Simulation summary

Task: estimate the DFT (PBE) result for PbMgF$_{6}$ (No. 148).
Answer: calculated band gap 3.0 eV

Q: What does DFT (r2SCAN) give for Na3RuO4 (C2/m)?
A: The density is 4.17 g/cm³, the energy above competing phases is -67 meV/atom and the cohesive energy is 4.21 eV/atom.

Task: estimate the r²SCAN+U+rVV10 result for Cr2O3 (R-3c).
Answer: volume 10 Å³/atom
As measured, it has a volume of 9.65 Å³/atom (diffraction).

Q: What does DFT (r2SCAN) give for CeFe₈Rh₄ (I4/mmm)?
A: The energy of formation is -0.1 eV/atom.

Task: estimate the r²SCANh result for BaHgO$_{2}$ (No. 182).
Answer: energy of formation -1.7 eV/atom

Task: estimate the DFT (PBE) result for Gd$_{2}$ScAs$_{2}$ (No. 127).
Answer: energy of formation -1.2 eV/atom

Task: estimate the a learned potential, on a structure that the potential relaxed and DFT didn't result for Er$_{11}$Au$_{3}$ (No. 11).
Answer: volume by a learned potential, on a structure that it relaxed and DFT didn't 26.39 Å³ per atom, formation energy by a learned potential, on a structure that it relaxed and DFT didn't -0.355 eV per atom and energy above rivals by a learned potential, on a structure that it relaxed and DFT didn't 46 meV per atom

Task: estimate the r²SCAN+U result for Na$_{2}$NiIO$_{6}$ (No. 1).
Answer: volume 12 Å³/atom

Task: estimate the the learned potential PET-OMat (on structures that it relaxed and DFT didn't) result for Ba$_{2}$NiTcO$_{6}$ (No. 225) (ion: Ba, by: vacancy).
Answer: migration barrier for Ba by vacancies, by a learned potential 4.42 eV and migration barrier for Ba by vacancies in all three directions, by a learned potential 4.42 eV

Task: estimate the r²SCAN+U result for Li$_{3}$Fe$_{2}$PdF$_{12}$ (No. 35).
Answer: volume 11 Å³/atom

Q: What does hybrid DFT (HSE06) give for K4BeN2 (R-3m)?
A: The calculated least direct gap is 1.51 eV, the density is 2.15 g/cm³ and the energy above competing phases is 361 meV/atom.

Task: estimate the hybrid DFT (HSE06) result for Li$_{5}$Tl$_{3}$Br$_{12}$ (No. 2).
Answer: calculated band gap 2.4 eV

Q: What does r²SCAN+rVV10 give for Ba$_{3}$PtSe$_{5}$ (No. 193)?
A: The density is 6.46 g/cm³, the energy above competing phases is 152 meV/atom and the cohesive energy is 4.52 eV/atom.

Q: What does a test of r²SCAN+U's magnetic order (no splitting calculated) give for diiron trioxide (Fe$_{2}$O$_{3}$) (No. 9)?
A: The mean altermagnetic splitting in HSE06 is 0.000 eV.

Q: What does PBEsol+DMFT at 600 K with a fixed double counting, paramagnetic give for Fe3AlC (R-3m) (double counting: fixed, kelvin: 600)?
A: The paramagnet's gap by DMFT is 0.0 eV, the mass enhancement by DMFT is 2.3, the electronic heat capacity coefficient γ by DMFT, per formula unit is 59.1 mJ/(mol K²), the paramagnet's largest lasting local moment along one axis by DMFT is 0.9 μB and the largest instantaneous local moment along one axis by DMFT is 1.95 μB.

Task: estimate the the RPA on formation and cohesion (on PBEsol's orbitals) result for MoAl$_{3}$ (No. 12).
Answer: formation energy by the RPA -0.33 eV per atom and cohesive energy by the RPA 4.34 eV per atom

Q: What does DFT (PBE) give for LiBa2IO6 (Fm-3m)?
A: The density is 5.91 g/cm³, the energy above competing phases is -29 meV/atom and the cohesive energy is 4.35 eV/atom.

Task: estimate the hybrid DFT (HSE06) result for Na$_{3}$LaSb$_{2}$ (No. 164).
Answer: calculated least direct gap 1.62 eV

Q: What does DFT (r2SCAN) give for Li$_{2}$MnTeO$_{6}$ (No. 163)?
A: The largest atomic moment is 2.47 μB, the magnetisation is 0.00 T and the lead of parallel spins over the best other order is -6 meV per magnetic atom.

Task: estimate the r²SCANh result for baddeleyite-type NbON (P21/c).
Answer: calculated least direct gap 2.82 eV, density 6.40 g/cm³ and energy above competing phases -70 meV/atom
In experiments on NbON (P21/c), the band gap is 2.1 eV (film).

Task: estimate the DFT (r2SCAN) result for Ba5Cu2Sb2Te3 (R-3m).
Answer: energy of formation -1.5 eV/atom

Q: What does DFT (PBE) give for Li$_{3}$In (No. 166)?
A: The density is 3.06 g/cm³, the energy above competing phases is 1 meV/atom, the cohesive energy is 2.04 eV/atom and the states at Fermi level is 0.29 per eV per atom.

Task: estimate the DFT (r2SCAN) result for CsCrTe$_{2}$ (No. 119) (remark: the magnetic order is undecided).
Answer: net moment 0.8 μB/atom

Task: estimate the DFT (r2SCAN) result for NaLaSb (No. 129) (remark: the magnetic order is undecided).
Answer: net moment 0.0 μB/atom